Simulation summary

Task: estimate the r2SCAN+rVV10 result for tetragonal MgPdZn$_2$ (I4/mmm, tetragonal).
Answer: volume 14.6 Å³/atom

Q: What does r2SCAN meta-GGA give for hexagonal ThNbSi$_3$ (P6$_3$/mmc, hexagonal)?
A: The volume is 18.9 Å³/atom.

Task: estimate the r2SCAN meta-GGA result for BaAuSn3 (I4mm).
Answer: volume 28.6 Å³/atom
Experimentally, BaAuSn3 (I4mm) has a volume of 27.75 Å³/atom (293 K, diffraction).

Q: What does r2SCAN meta-GGA give for monoclinic BaTe$_3$O$_7$ (P2$_1$/c, monoclinic)?
A: The volume is 16.6 Å³/atom.
Experiment gives BaTe3O7 (P21/c) a volume of 16.41 Å³/atom (293 K, diffraction).

Q: What does r2SCAN meta-GGA give for monoclinic Mn$_5$CrO$_8$ (C2/m, monoclinic)?
A: The volume is 10.9 Å³/atom.

Task: estimate the r2SCAN+rVV10 result for SrHgSn (P63/mmc).
Answer: volume 30.0 Å³/atom

Task: estimate the r2SCAN meta-GGA result for HfZr9In2 (P4/mmm).
Answer: volume 22.7 Å³/atom

Q: What does HSE06 hybrid DFT give for monoclinic YbCuW$_2$O$_8$ (P2/c, monoclinic)?
A: The volume is 12.3 Å³/atom.
Measurements on YbCuW2O8 (P2/c) find a volume of 12.07 Å³/atom (diffraction).

Task: estimate the r2SCAN meta-GGA result for Pt5Cu2Ge (Pbam).
Answer: volume 14.3 Å³/atom

Task: estimate the r2SCAN+rVV10 result for cubic Ti$_3$Zn$_2$O (P4$_1$32, cubic).
Answer: volume 13.0 Å³/atom

Q: What does r2SCAN meta-GGA give for rhombohedral Pt$_2$CuSi$_4$ (R$\bar{3}$m, rhombohedral)?
A: The volume is 15.5 Å³/atom.

Task: estimate the r2SCANh result for monoclinic Li$_2$ZnGeO$_4$ (Pc, monoclinic).
Answer: volume 10.7 Å³/atom